Simulation summary

Within RPBE+U, A-Gd₂O₃ is found to have a hole conductivity effective mass (directional harmonic mean) of 0.899 mₑ and a largest single-site spin moment (m_max) of 6.833 μ_B.

trigonal Bi₄Mg₄SrBa in P3̄m1 (m/n superlattice, m = 1, n = 1) was studied in PBE, where its hole conductivity effective mass (directional harmonic mean) equals 0.086 mₑ.

trigonal PtPdCs₄C₄ in P3̄m1 (m/n superlattice, m = 1, n = 1) was studied in r2SCAN (remark: doubtful), where its hole conductivity effective mass (directional harmonic mean) equals 0.500 mₑ.

monoclinic BiNa₂SbS₃Te in Cm (m/n superlattice, m = 1, n = 1) was studied in LDA, where its hole conductivity effective mass (directional harmonic mean) equals 0.542 mₑ.

Within PBE, Cs2HgPbF6 in P4/mmm (1 + 1 superlattice) is found to have a hole conductivity effective mass (directional harmonic mean) of 0.498 mₑ, an isotropic shear modulus μ (Hill approximation) of 16.34 GPa, a Young's modulus E in the Hill approximation of 43.45 GPa, an isotropic Poisson ratio (VRH) of 0.330, a polycrystalline P-wave velocity of 3.291 km s⁻¹ and a S-wave velocity of the polycrystalline material of 1.659 km s⁻¹.

Within PBE, monoclinic PbSnSTe in Pm (m/n superlattice, m = 1, n = 1) (remark: doubtful) is found to have a hole conductivity effective mass (directional harmonic mean) of 0.149 mₑ.

Within GLLB-SC, Zn2Cd2S2TeSe in Fmm2 (1 + 1 superlattice) is found to have a hole conductivity effective mass (directional harmonic mean) of 0.309 mₑ.

monoclinic Al₂GaInO₆ in Cm (m/n superlattice, m = 1, n = 1) was studied in PBEsol, where its hole conductivity effective mass (directional harmonic mean) equals 3.220 mₑ.

Within vdW-DF-cx, ZrCl4 in P2/c (remark: doubtful) is found to have a hole conductivity effective mass (directional harmonic mean) of 1.892 mₑ.

Within PBEsol, tetragonal SnSi₂GeO₈ in P4̄m2 (m/n superlattice, m = 2, n = 2) is found to have a hole conductivity effective mass (directional harmonic mean) of 2.734 mₑ.

CuAu-ordered Al₀.₅Ga₀.₅N (m/n superlattice, m = 1, n = 1) was studied in r2SCAN, where its hole conductivity effective mass (directional harmonic mean) equals 0.536 mₑ.

monoclinic Ga₂Al₂P₃As in Pm (m/n superlattice, m = 2, n = 2) was studied in mBJ, where its hole conductivity effective mass (directional harmonic mean) equals 0.311 mₑ.

Within PBEsol, hexagonal Li₂NaRbSe₄ in P6̄m2 (m/n superlattice, m = 1, n = 1) is found to have a hole conductivity effective mass (directional harmonic mean) of 0.830 mₑ.

Within PBEsol, A-type Y2O3 in P-3m1 is found to have a hole conductivity effective mass (directional harmonic mean) of 0.866 mₑ.

Measurements on WS2 (single layer, P63/mmc) find a hole mass of 0.39 m_e (monolayer, film, 300 K, parabolic fit of ARPES bands). Within r2SCAN, hexagonal WS₂ in P6₃/mmc is found to have a hole conductivity effective mass (directional harmonic mean) of 0.602 mₑ.

Within vdW-DF, tetragonal Zn₂MgCdS₄ in P4̄2m is found to have a hole conductivity effective mass (directional harmonic mean) of 0.460 mₑ.

Within LDA, monoclinic Sn₂Ge₂SSe₃ in Pm (m/n superlattice, m = 4, n = 4) is found to have a hole conductivity effective mass (directional harmonic mean) of 0.240 mₑ.

Within PBEsol, trigonal AlScB₂N₄ in P3m1 (m/n superlattice, m = 3, n = 3) is found to have a hole conductivity effective mass (directional harmonic mean) of 1.052 mₑ.

orthorhombic SiSe₂ in Ibam was studied in LDA (remark: doubtful: it relaxed to a cell whose proportions differ from the given one's by over 8%), where its hole conductivity effective mass (directional harmonic mean) equals 1.117 mₑ.

Within PBE, trigonal Sn₂SiGeC₄ in P3m1 (m/n superlattice, m = 3, n = 3) is found to have a hole conductivity effective mass (directional harmonic mean) of 0.433 mₑ.

Within LDA, tetragonal CdSnCs₂I₆ in P4/m is found to have a hole conductivity effective mass (directional harmonic mean) of 0.319 mₑ.

Within PBE, rhombohedral AlGaInScO₆ in R3 (m/n superlattice, m = 2, n = 2) (remark: doubtful) is found to have a hole conductivity effective mass (directional harmonic mean) of 5.369 mₑ.

trigonal TiHfSi₂C₄ in P3m1 (m/n superlattice, m = 1, n = 1) was studied in MS2, where its hole conductivity effective mass (directional harmonic mean) equals 2.038 mₑ.

tetragonal GaAlPAs in P4̄m2 (m/n superlattice, m = 4, n = 4) was studied in LDA, where its hole conductivity effective mass (directional harmonic mean) equals 0.236 mₑ.

trigonal InScB₂N₄ in P3m1 (m/n superlattice, m = 2, n = 2) was studied in PBEsol, where its hole conductivity effective mass (directional harmonic mean) equals 0.784 mₑ.

tetragonal WO₃ in P4/nmm was studied in PBEsol (remark: doubtful), where its hole conductivity effective mass (directional harmonic mean) equals 1.641 mₑ.

ScInGa2O6 in R3 (2 + 2 superlattice) was studied in PBEsol (remark: doubtful), where its hole conductivity effective mass (directional harmonic mean) equals 2.583 mₑ.

Sn4TeSeS6 in C2 (2 + 2 superlattice) was studied in LDA (remark: doubtful), where its hole conductivity effective mass (directional harmonic mean) equals 1.874 mₑ.

cubic TiSrO₃ was studied in GLLB-SC (remark: doubtful), where its hole conductivity effective mass (directional harmonic mean) equals 1.224 mₑ.

SrSeS in Cmme (2 + 2 superlattice) was studied in optB88-vdW, where its hole conductivity effective mass (directional harmonic mean) equals 0.787 mₑ.

trigonal GaIn₃Te₂S₂ in P3m1 was studied in rev-vdW-DF2 (remark: doubtful: the gap is so narrow that the bands may be inverted), where its hole conductivity effective mass (directional harmonic mean) equals 0.441 mₑ.

Within PBEsol, cubic LaAlO3 in Pm-3m (remark: doubtful) is found to have a hole conductivity effective mass (directional harmonic mean) of 0.882 mₑ.